Simulation summary

Task: estimate the r2SCAN result for rhombohedral barium titanate.
Answer: mass per unit volume 5.944 g/cm^3, mean distance to the closest neighbouring atom 2.053 Å, lattice parameter a 5.680 Å, unit-cell edge length c 6.994 Å and d_min(Ti–any atom) 1.872 Å
In experiments on BaTiO3 (R3m), a = 5.656, c = 6.953 Å (diffraction). In experiments on BaTiO3 (P4mm), the density is 6.02 g/cm³ (300 K).

Q: What does PBE give for In2ScAlO6 [P4/mmm]?
A: The mass per unit volume is 5.557 g/cm^3, the mean distance to the closest neighbouring atom is 2.053 Å, the lattice parameter a is 3.925 Å, the unit-cell edge length c is 7.711 Å and the average In-site bond length (12 nearest neighbors) is 2.760 Å.

Task: estimate the PBEsol result for sulvanite-type copper tantalum sulfide.
Answer: mass per unit volume 5.165 g/cm^3, mean distance to the closest neighbouring atom 2.318 Å, lattice parameter a 5.437 Å and average S-site bond length (4 nearest neighbors) 2.330 Å
In experiments on it, a = 5.514 Å (powder).

Q: What does PBEsol give for ordered Ga0.5Al0.5P [Pmc2_1]?
A: The mass per unit volume is 3.245 g/cm^3, the mean distance to the closest neighbouring atom is 2.357 Å, the lattice parameter a is 3.849 Å, the b-axis length is 6.660 Å, the unit-cell edge length c is 6.332 Å and the average P-site bond length (4 nearest neighbors) is 2.362 Å.

Q: What does PBEsol give for YScBN3 [P3m1]?
A: The mass per unit volume is 5.056 g/cm^3, the mean distance to the closest neighbouring atom is 2.128 Å, the lattice parameter a is 3.117 Å, the unit-cell edge length c is 7.286 Å and the average B-site bond length (6 nearest neighbors) is 2.023 Å.

Task: estimate the r2SCAN result for Nb3WO8 [Cmmm].
Answer: mass per unit volume 7.017 g/cm^3, mean distance to the closest neighbouring atom 1.995 Å, lattice parameter a 6.989 Å, b-axis length 7.026 Å and unit-cell edge length c 5.691 Å

Q: What does LDA give for wurtzite AlN [P63mc]?
A: The mass per unit volume is 3.313 g/cm^3, the mean distance to the closest neighbouring atom is 1.880 Å, the lattice parameter a is 3.095 Å, the unit-cell edge length c is 4.953 Å and the average N-site bond length (4 nearest neighbors) is 1.883 Å.
In the lab, AlN (P63mc) shows a density of 3.26 g/cm³ (hexagonal, theoretical) and a = 3.11, c = 4.98 Å (bulk).

Q: What does PBE give for GaAl2PAs2 [Imm2]?
A: The mass per unit volume is 3.721 g/cm^3, the mean distance to the closest neighbouring atom is 2.418 Å, the lattice parameter a is 4.002 Å, the b-axis length is 12.00 Å, the unit-cell edge length c is 5.659 Å and the average Ga-site bond length (4 nearest neighbors) is 2.451 Å.

Q: What does LDA give for RbInCuN2 [P-4m2]?
A: The mass per unit volume is 5.199 g/cm^3, the mean distance to the closest neighbouring atom is 2.295 Å, the lattice parameter a is 3.870 Å, the unit-cell edge length c is 6.226 Å and the average In-site bond length (4 nearest neighbors) is 2.133 Å.

Task: estimate the rev-vdW-DF2 result for Ga2NP [P-3m1].
Answer: mass per unit volume 5.733 g/cm^3, mean distance to the closest neighbouring atom 2.304 Å, lattice parameter a 3.124 Å, unit-cell edge length c 6.319 Å and average Ga-site bond length (3 nearest neighbors) 2.199 Å

Q: What does PBEsol give for cubic potassium tantalate (-1.2% biaxial strain in the (001) plane)?
A: The mass per unit volume is 7.147 g/cm^3, the mean distance to the closest neighbouring atom is 2.141 Å, the smallest first-neighbour distance of tantalum is 1.971 Å, the distance from Ta to its farthest first-shell neighbor is 2.004 Å and the strain along the (001) plane normal is 0.424 %.
When unstrained KTaO3 (cubic perovskite, Pm-3m) is measured, the density is 7.022 g/cm³ (calculated from crystal structure).

Q: What does PBEsol give for rock-salt silver chloride [Fm-3m] (-3% biaxial strain in the (110) plane)?
A: The mass per unit volume is 5.971 g/cm^3, the mean distance to the closest neighbouring atom is 2.641 Å, the smallest first-neighbour distance of silver is 2.641 Å, the distance from Ag to its farthest first-shell neighbor is 2.751 Å and the strain along the (110) plane normal is 4.958 %.
Experimentally, unstrained AgCl (cerargyrite, Fm-3m) has a density of 5.6 g/cm³.